## Ga2AlBN4 (#6), (001) in-plane biaxial strain of -3%
PW91 results
theoretical VBM–CBM gap: 2.11 eV

## LiLu2Pt (#225), uniaxial strain ε = -0.8% along [001]
DFT (PBEsol) results
volume: 19.5 Å^3/atom

## Mo3Ni5B2 (#127)
DFT (PBE) results
volume: 11.2 Å^3/atom

## CdZnSSe (Pmm2)
GW (G₀W₀@PBE) results
theoretical lowest direct band-gap energy E_dir: 1.814 eV
experiment: Cd0.5Zn0.5S0.5Se0.5 (wurtzite, P63mc): band gap 2.43 eV (film, 300 K, optical transmission)

## ScGe2SbTe5 (P3m1)
vdW-DF-cx results
CBM effective mass: 0.31 m_0

## Nb5CN4 (#166)
revTPSS results
theoretical VBM–CBM gap: 0.00 eV

## CuAu-ordered GaAlN2, shear strain of +1.5% between the [110] and [001] directions
DFT (PBEsol) results
static εr: 9.3

## tetragonal scheelite bismuth orthovanadate (#88), uniaxial strain ε = -1.5% along [110]
DFT (PBEsol) results
volume: 12.5 Å^3/atom
experiment: unstrained BiVO4 (Pbcn): volume 13.46 Å³/atom (diffraction)